Computed values

[HSE] trigonal calcium magnesium nitride (CaMg2N2) (P-3m1): computed minimum vertical gap between the valence and conduction bands = 3.25 eV [observed: band gap 3.2 eV (trigonal P-3m1, powder, 300 K, diffuse reflectance)]
[r²SCAN] monoclinic HgZn2Se3 (Cc): formation enthalpy = -0.6 eV/atom
[diffusion Monte Carlo on cohesion (with LDA's fixed nodes, against r²SCAN)] cubic Ba6ZrO8 (Fm-3m): ΔE_coh (DMC − DFT) = -0.07 eV/atom
[r²SCAN with spin-orbit coupling in second variation] trigonal Fe3Al2Ge (P-3m1): orbital magnetic moment of the most magnetic atom (r2SCAN) = 0.063 μ_B
[r²SCAN] orthorhombic Mn2Co (Imma) (remark: the magnetic order is undecided): magnetic moment = 0.0 Bohr magnetons per atom
[r²SCAN+rVV10] NaSrAs (P-62m): computed band gap E_g = 1.5 eV
[r²SCAN] orthorhombic Zr3Zn11 (Immm), (1 2 3) face: surface energy σ = 1.5 J m-2
[rev-vdW-DF2] monoclinic dibromodichlorosilane (SiBr2Cl2) (P2_1/c): formation enthalpy = -1.1 eV/atom
[r²SCAN] triclinic GaSiO3 (P1): atomic volume = 15 Å3/atom
[evGW0] triclinic Ba4Bi2O9 (P-1): computed band gap E_g = 2.8 eV
[r²SCAN] Fe6SiB2 (Immm): calculated density = 7.11 g/cm3, energy relative to competing phases = 73 meV/atom, cohesion energy = 5.19 eV/atom, density of states at the Fermi level = 0.62 per eV per atom
[r²SCAN+rVV10] antiperovskite Yb3SnO: shear elastic modulus = 55 GPa, elastic modulus (E) = 132 GPa
[r²SCAN] LaMgAg (P-62m): calculated density = 5.71 g/cm3, energy relative to competing phases = -18 meV/atom, cohesion energy = 3.11 eV/atom, density of states at the Fermi level = 1.04 per eV per atom
[r²SCAN+rVV10] orthorhombic potassium pentafluorobismuthate(III) (K2BiF5) (Pnma): formation enthalpy = -2.9 eV/atom
[r²SCAN] clinocervantite (diantimony tetroxide): magnetic moment = 0.0 Bohr magnetons per atom
[r²SCAN+U] orthorhombic Y2Cu2O5 (Pnma): bulk elastic modulus = 117 GPa